Calculated properties

formula; space group; system; functional; remark; result; measured
MgAgCaSi2; #119; -; HISS; -; "elastic constant C33 154.0 GPa; elastic constant C44 56.95 GPa; Poisson's ratio (Hill average) 0.211; longitudinal speed of sound in a polycrystal 5.887 km/s; transverse speed of sound in a polycrystal 3.561 km/s; elastic Debye temperature 432.3 K"; -
2H delafossite AlAgO2; -; ε_[0001] = +3%, uniaxial; r²SCAN; without LO-TO splitting; highest zone-center phonon frequency 782 cm-1; unstrained AlAgO2 (3-layer polytype, R-3m): highest zone-centre phonon = 711 cm⁻¹ (powder, Raman)
ordered MgSn0.5Ge0.5O3; #146; -; BLYP; -; volume 11 Å³/atom; -
BeCdZnMgSe4; #82; -; HSE; -; "density 4.670 g/cm³; mean distance to the nearest neighbour 2.370 Å; lattice constant a 5.775 Å; lattice constant c 11.24 Å; mean distance from the Be site to its 4 nearest neighbours 2.252 Å"; -
β-GaS; #194; under +1.12% shear between [1-100] and [11-20]; rVV10; -; lowest optical phonon at the zone centre (negative if imaginary) 23.80 cm⁻¹; -
ZnZr3N; #221; -; r²SCAN; -; "density 6.725 g/cm³; mean distance to the nearest neighbour 2.401 Å; lattice constant a 4.434 Å; mean distance from the Zr site to its 2 nearest neighbours 2.217 Å"; -
Mg3ZnSe4; P-43m; -; PET-OMat-S (machine-learned potential); -; "lowest optical phonon at the zone centre (negative if imaginary) 75.40 cm⁻¹; mean lattice thermal conductivity at 300 K 12.65 W/(m K); mean lattice thermal conductivity at 300 K with a single isotope of each element 13.42 W/(m K)"; -
In2CaSiGe; #12; -; r²SCAN; -; formation energy -0.3 eV/atom; -
Ta8Au; I4/mmm; -; EAM (force field); -; "shear modulus (Hill average) 60.97 GPa; Young's modulus (Hill average) 164.1 GPa; elastic constant C11 236.1 GPa; elastic constant C12 150.1 GPa; elastic constant C13 146.9 GPa; elastic constant C33 233.6 GPa"; -
Al3As2Sb; #44; -; GGA-PBEsol; -; volume 25 Å³/atom; -
Al2Pt3Ca; #191; -; LDA; -; formation energy -1.1 eV/atom; -
AuSbAs; #156; -; r²SCAN; -; lowest optical phonon at the zone centre (negative if imaginary) 80.35 cm⁻¹; -
CuAgCoTi; #99; at 2 gigapascals; HSE; -; computed band gap 0.0 eV; -
Y3ZnN; #47; -; GGA-PBEsol; -; lowest optical phonon at the zone centre (negative if imaginary) 69.80 cm⁻¹; -
Lu2GeMoO8; #82; -; GGA-PBEsol; -; static dielectric constant 18; -
monoclinic Cu2GeS3; -; +1.5% biaxial strain in (010), no Poisson relaxation; r²SCAN; -; lowest optical phonon at the zone centre (negative if imaginary) 67.96 cm⁻¹; -
ordered Mg0.5Zn0.5Se; #8; -; GGA-PBEsol; -; computed band gap 1.8 eV; -
Re2NbZr; #123; under +3.38% shear between [100] and [001]; r²SCAN; without LO-TO splitting; highest zone-center phonon frequency 283 cm-1; -
ordered In0.5Ga0.5P0.5Sb0.5; #160; ε_[0001] = +1.2%, uniaxial; r²SCAN; -; volume 28 Å³/atom; -
rhombohedral KNbO3; R3m; +2% biaxial strain in the (0001) plane, other dimensions held; GGA-PBEsol; -; "energy relative to the unstrained cell 9.657 meV/atom; mean in-plane stress, positive in tension 5.611 GPa"; -
SnPbSTe; #12; -; r²SCAN; doubtful: the gap is so narrow that the bands may be inverted; hole mass (harmonic mean over directions) 0.081 m_e; -
PdHf2Mg2; #139; -; SCAN; doubtful: it includes the strain energy of another functional's geometry; formation energy -0.2 eV/atom; -
ordered Mg0.5Cd0.5Sc4Zr; #139; -; r²SCAN; -; "density 3.959 g/cm³; mean distance to the nearest neighbour 3.165 Å; lattice constant a 4.579 Å; lattice constant c 27.16 Å; mean distance from Mg to its 12 nearest neighbours 3.166 Å; mean distance from Cd to its 12 nearest neighbours 3.166 Å"; -
Zn6Se2Te3S; #5; -; TASK; -; computed band gap 0.0 eV; -